DFT results

Formula & Symmetry & Case & Functional & Remark & Result & measured \\
\hline
Al$_5$N$_3$P$_2$ & #139 & - & r2SCAN & - & electronic density of states near the Fermi level (within about 0.2 eV) 0.143 states/eV per atom & - \\
defect chalcopyrite HgGa$_2$Se$_4$ & - & +3% [001] uniaxial strain & PBEsol & - & conduction-band effective mass 0.10 m0 & - \\
BaPdSn$_2$ & #63 & - & TM & doubtful: it includes the strain energy of another functional's geometry & E$_{form}$ -0.76 eV/atom & - \\
Mg2Hg3ZnS6 & P3m1 & at 0.5 GPa & r2SCAN0 & - & calculated smallest direct gap 2.378 eV & - \\
Nb$_3$Si$_5$C$_6$Ge$_2$ & #156 & - & rev-vdW-DF2 & - & cell volume per atom 13.4 A^3/atom & - \\
C$_2$H$_{18}$CdN$_2$O$_{12}$S$_2$ & #2 & pressurized to 1 GPa & r2SCAN+D3(BJ) & - & lattice constant a 6.833 Å; unit cell dimension b 7.091 Å; c-axis length 7.288 Å; calculated density 2.300 g cm⁻³; mean nearest-neighbour distance 1.179 Å & C2H18CdN2O12S2 (P-1): a = 6.911, b = 7.306, c = 7.363 Å (single crystal, 293 K, single-crystal X-ray diffraction, on the paper's own axes) \\
CaBF5 & Pmn21 & - & SevenNet-0 (machine-learned potential) & - & E$_{form}$ -3.24 eV/atom & - \\
NiSbSn & R-3m & -1% biaxial strain in the (0001) plane & PBEsol & - & cell volume per atom 20.4 A^3/atom & - \\
CsAlS$_2$ & #15 & -0.75% [010] uniaxial strain & HSE06 & - & lattice constant a 7.663 Å; unit cell dimension b 12.35 Å; c-axis length 5.793 Å; calculated density 2.926 g cm⁻³; mean nearest-neighbour distance 2.613 Å; minimum first-shell coordination distance d$_{min}$ of Cs 3.694 Å & - \\
Mn2AgAl3 & P4/mmm & - & SCAN+rVV10 & doubtful: it includes the strain energy of another functional's geometry & E$_{form}$ -0.28 eV/atom & - \\
PdAg$_2$Se & #63 & (001)-plane biaxial strain: -1.5% & r2SCAN & - & electronic density of states near the Fermi level (within about 0.2 eV) 0.118 states/eV per atom; E(ε) − E(0) 2.848 meV per atom; average in-plane stress (tensile positive) -1.645 GPa & - \\
Pb$_5$SSe$_3$Te & #160 & - & PBEsol & - & cell volume per atom 28.8 A^3/atom & - \\
AgC6F5 & Cmcm & +3.38% shear strain between [001] and [100] & PBE0 & - & calculated band-gap energy 4.88 eV & - \\
MnCoZrSi$_2$ & #119 & - & RPA@PBEsol & doubtful: it includes the strain energy of another functional's geometry & E$_{form}$ -0.59 eV/atom & - \\
beta-Li$_3$PO$_4$ & - & -2% [100] uniaxial strain & LDA & - & cell volume per atom 9.1 A^3/atom & unstrained Li3PO4 (Pmn21): volume 9.72 Å³/atom (diffraction) \\
Co$_4$FePtNi$_{12}$ & #2 & +1% [100] uniaxial strain & PBEsol & - & electronic density of states near the Fermi level (within about 0.4 eV) 1.222 states/eV per atom; electron spin polarization in an energy window around E$_F$ -63.41 %; maximum site-projected spin moment 2.729 Bohr magnetons; E(ε) − E(0) 1.018 meV per atom; uniaxial stress (tension positive) 2.980 GPa & - \\